Computed values

formula; space group; functional; volume [Å³/atom]; measured
ordered ScIn0.5Ga0.5O3; R3, rhombohedral; r2SCAN+rVV10; 11.3; -
ordered Hf0.5Zr0.5SiO4; I-4m2, tetragonal; DFT (PBE); 11.1; -
α-KH2N; -; DFT (PBE); 14.0; volume = 13.86 Å³/atom (diffraction)
NiPt; P-6m2, hexagonal; PET-OMat-S (machine-learned potential); 13.5; -
Al2ClF5; I4/mmm; DFT (PBEsol); 13.4; -
Ti4PdPt3Sn2Si2; Cmm2, orthorhombic; DFT (r2SCAN); 18.3; -
ordered Ge0.5Si0.5C; P-6m2, hexagonal; DFT (LDA); 14.4; -
sphalerite-type CdTe; -; DFT (PBE); 35.9; volume = 34.01 Å³/atom (diffraction)
RuTeSe; Pmn21, orthorhombic; PET-MAD-S 1.6 (machine-learned potential); 20.8; -
BaSrZrSnO6; P42/mmc, tetragonal; DFT (PBEsol); 14.0; -
Sr2SnZrO6; I4/m; rigid-ion Morse (force field); 13.7; -
ordered Ga0.5Al0.5As0.5Sb0.5; Pmm2, orthorhombic; DFT (PBEsol); 25.7; -
TiAl2; P21/m; DFT (r2SCAN); 16.0; TiAl2 (Cmmm): volume = 16.09 Å³/atom (diffraction)
SrZn2PSb; P3m1, trigonal; revPBE; 25.3; -
Sc2GaAl3N6; Cm; DFT (PBEsol); 11.8; -
EuPtAlGa2; C2, monoclinic; MACE-MPA-0 (machine-learned potential); 20.2; -